Calculated properties

Calculations on RhPTe in Pbca with DFT-r2SCAN (remark: without LO-TO splitting) yield a highest phonon wavenumber at q = 0 (without LO–TO splitting) of 400 cm^-1. With DFT-r2SCAN, we obtain for LaAsS3 in P21/m (remark: has imaginary modes; without LO-TO splitting) a highest phonon wavenumber at q = 0 (without LO–TO splitting) of 404 cm^-1. Calculations on SrHPO3·H2O in P21/c with r2SCAN+rVV10 (remark: without LO-TO splitting) yield a highest phonon wavenumber at q = 0 (without LO–TO splitting) of 3417 cm^-1. With r2SCAN+U, we obtain for SrFe(AsO4)2 in C2/m (remark: has imaginary modes; without LO-TO splitting) a highest phonon wavenumber at q = 0 (without LO–TO splitting) of 902 cm^-1. With r2SCAN+rVV10, we obtain for Ge2Sb2Se5 in P-3m1 (remark: without LO-TO splitting) a highest phonon wavenumber at q = 0 (without LO–TO splitting) of 227 cm^-1. With DFT-r2SCAN, we obtain for InGe₂NbO₈ in I4̄m2 (remark: without LO-TO splitting) a highest phonon wavenumber at q = 0 (without LO–TO splitting) of 908 cm^-1. Calculations on Zr₅Te₄ in I4/m with DFT-r2SCAN (remark: without LO-TO splitting) yield a highest phonon wavenumber at q = 0 (without LO–TO splitting) of 209 cm^-1. With DFT-r2SCAN, we obtain for BiMgO₃ in Pnma (remark: has imaginary modes; without LO-TO splitting) a highest phonon wavenumber at q = 0 (without LO–TO splitting) of 526 cm^-1. Calculations on MgTeO₄ in P2/c with DFT-r2SCAN (remark: without LO-TO splitting) yield a highest phonon wavenumber at q = 0 (without LO–TO splitting) of 820 cm^-1. With DFT-r2SCAN, we obtain for FePd5 in P-62m (remark: without LO-TO splitting) a highest phonon wavenumber at q = 0 (without LO–TO splitting) of 223 cm^-1. Calculations on Ba2Ca(BO3)2 in R-3m with DFT-r2SCAN (remark: without LO-TO splitting) yield a highest phonon wavenumber at q = 0 (without LO–TO splitting) of 1229 cm^-1. In experiments on ZrSiO4 (I41/amd), the highest zone-centre phonon is 1008 cm⁻¹ (zircon, tetragonal, Raman spectroscopy). With DFT-r2SCAN, we obtain for zircon-type ZrSiO₄ (remark: without LO-TO splitting) a highest phonon wavenumber at q = 0 (without LO–TO splitting) of 1011 cm^-1. With r2SCAN+rVV10, we obtain for Ba2MgSnS5 in Cmc21 (remark: without LO-TO splitting) a highest phonon wavenumber at q = 0 (without LO–TO splitting) of 385 cm^-1. With r2SCAN+rVV10, we obtain for PbBeF4 in Pnma (remark: has imaginary modes; without LO-TO splitting) a highest phonon wavenumber at q = 0 (without LO–TO splitting) of 888 cm^-1. With DFT-r2SCAN, we obtain for Cs₂KYF₆ in Fm3̄m (remark: has imaginary modes; without LO-TO splitting) a highest phonon wavenumber at q = 0 (without LO–TO splitting) of 488 cm^-1. Calculations on Ca2In2O5 in Pnma with DFT-r2SCAN (remark: without LO-TO splitting) yield a highest phonon wavenumber at q = 0 (without LO–TO splitting) of 644 cm^-1. With DFT-r2SCAN, we obtain for Hf₆Ni₁₆Si₇ in Fm3̄m (remark: without LO-TO splitting) a highest phonon wavenumber at q = 0 (without LO–TO splitting) of 421 cm^-1. Calculations on orthorhombic La(CO₃)(OH) in P2₁2₁2₁ with DFT-r2SCAN (remark: without LO-TO splitting) yield a highest phonon wavenumber at q = 0 (without LO–TO splitting) of 3627 cm^-1. Calculations on YBiF₆ in Fm3̄m with DFT-r2SCAN (remark: without LO-TO splitting) yield a highest phonon wavenumber at q = 0 (without LO–TO splitting) of 572 cm^-1. With DFT-r2SCAN, we obtain for Sr2EuRuO6 in P21/c (remark: without LO-TO splitting) a highest phonon wavenumber at q = 0 (without LO–TO splitting) of 712 cm^-1. With DFT-r2SCAN, we obtain for Cs₂PbO₃ in Cmcm (remark: without LO-TO splitting) a highest phonon wavenumber at q = 0 (without LO–TO splitting) of 583 cm^-1. Calculations on ZnSn(SO₄)₃ in R3c with DFT-r2SCAN (remark: has imaginary modes; without LO-TO splitting) yield a highest phonon wavenumber at q = 0 (without LO–TO splitting) of 1364 cm^-1. With r2SCAN+rVV10, we obtain for Ba2Ca2BiPO in I4mm (remark: without LO-TO splitting) a highest phonon wavenumber at q = 0 (without LO–TO splitting) of 308 cm^-1. Calculations on AgSbO₃ in Fd3̄m with DFT-r2SCAN (remark: has imaginary modes; without LO-TO splitting) yield a highest phonon wavenumber at q = 0 (without LO–TO splitting) of 824 cm^-1. With r2SCAN+rVV10, we obtain for AuGe₂S₂ in C2/m (remark: without LO-TO splitting) a highest phonon wavenumber at q = 0 (without LO–TO splitting) of 411 cm^-1. With r2SCAN+rVV10, we obtain for beta-TeI (remark: without LO-TO splitting) a highest phonon wavenumber at q = 0 (without LO–TO splitting) of 168 cm^-1. With DFT-r2SCAN, we obtain for pyrochlore Nd₂Tc₂O₇ (remark: without LO-TO splitting) a highest phonon wavenumber at q = 0 (without LO–TO splitting) of 708 cm^-1. Calculations on ZnSO₄ in F4̄3m with DFT-r2SCAN (remark: has imaginary modes; without LO-TO splitting) yield a highest phonon wavenumber at q = 0 (without LO–TO splitting) of 1172 cm^-1. With DFT-r2SCAN, we obtain for URuGa in P6̄2m (remark: without LO-TO splitting) a highest phonon wavenumber at q = 0 (without LO–TO splitting) of 241 cm^-1. With DFT-r2SCAN, we obtain for SnTe3O8 in Ia-3 (remark: without LO-TO splitting) a highest phonon wavenumber at q = 0 (without LO–TO splitting) of 847 cm^-1. Calculations on Ni₂GaSe₂S in Cc with DFT-r2SCAN (remark: without LO-TO splitting) yield a highest phonon wavenumber at q = 0 (without LO–TO splitting) of 370 cm^-1. Experimentally, AuSbTe (C2/c) has a highest zone-centre phonon of 159 cm⁻¹ (micro-Raman). Calculations on AuSbTe in C2/c with r2SCAN+rVV10 (remark: without LO-TO splitting) yield a highest phonon wavenumber at q = 0 (without LO–TO splitting) of 167 cm^-1.